Computed values

[MACE-MPA-0 (machine-learned potential)] Sr₂TiLaO₆ [Fm3̄m]: lowest ω_opt(Γ) (< 0 if imaginary) = -192.0 cm⁻¹
[PBE] hexagonal Ta₅Si₃ [P6₃/mcm], -2% (0001) biaxial strain: electronic density of states near the Fermi level (within about 0.4 eV) = 0.587 states/eV per atom, E_strained − E_unstrained = 19.67 meV atom⁻¹, avg. in-plane stress (+ = tension) = -9.962 GPa
[PBE] ScIn3N4 [Pm-3m], -2.4% uniaxial strain along [111]: average volume per atom = 12.5 Å³/atom
[PET-MAD-S 1.6 (machine-learned potential)] GaY₂BSb₄ [Pm]: average volume per atom = 27.3 Å³/atom
[revPBE] TiWGe [P6̄2m], -1% (112̄0) biaxial strain: electronic density of states near the Fermi level (within about 0.2 eV) = 0.835 states/eV per atom
[r2SCAN] InPO₄ [P3₁21] (remark: doubtful: it includes the strain energy of another functional's geometry): formation energy from the elements = -2.20 eV atom⁻¹
[LDA] CoAs [P63/mmc]: average volume per atom = 13.0 Å³/atom; vs experiment: CoAs (Cmcm): volume 13.43 Å³/atom (diffraction)
[PBEsol] Ba₂PCl [R3̄m], uniaxial strain ∥ [112̄0]: +1.6%: lowest ω_opt(Γ) (< 0 if imaginary) = 73.39 cm⁻¹
[PW91] CaZn₂Cu₃ [Cmmm] (remark: doubtful: the k-mesh, or the interpolation on it, may be too coarse): electronic density of states near the Fermi level (within about 0.2 eV) = 0.453 states/eV per atom
[PBE] ZnSiN₂ [R3̄m], -2% (0001) biaxial strain: lattice parameter a = 2.787 Å, lattice constant c = 15.21 Å, density ρ = 5.918 g/cm3, average nearest-neighbor distance = 1.980 Å, shortest Si nearest-neighbour distance = 1.904 Å, first-shell Si bond distance (max.) = 1.904 Å
[GFN1-xTB (tight binding)] zinc-blende Si₀.₅Ge₀.₅ (remark: without LO-TO splitting): top zone-centre optical mode = 332 cm⁻¹; vs experiment: Si0.5Ge0.5 (diamond-type random alloy, Fd-3m): highest zone-centre phonon 490 cm⁻¹ (film, 300 K, Raman scattering)
[PBE] MnAu [Pm-3m], +1% uniaxial strain along [001], other dimensions held: computed band gap Eg = 0.00 eV; vs experiment: unstrained MnAu (phase not stated): band gap 0 eV (metallic, no gap)
[PET-OMAD-S (machine-learned potential)] Ga₂AlPAs₂ [I4̄m2] (remark: without LO-TO splitting): top zone-centre optical mode = 377 cm⁻¹
[PET-OMat-S (machine-learned potential)] Mn₂PtNi₅ [Cmmm], uniaxial strain ∥ [100]: +1%: E_strained − E_unstrained = 0.539 meV atom⁻¹, uniaxial stress (+ tensile, − compressive) = 1.468 GPa
[MACE-MPA-0 (machine-learned potential)] SnZnSSe [R3m] (remark: doubtful: it relaxed to a cell whose proportions differ from the given one's by over 8%): lowest ω_opt(Γ) (< 0 if imaginary) = 15.18 cm⁻¹
[PBEsol] AuNi₂ [Immm], in the unit cell of PtNi₂: average nearest-neighbor distance = 2.517 Å, avg. NN distance at the Au site (12 neighbors) = 2.585 Å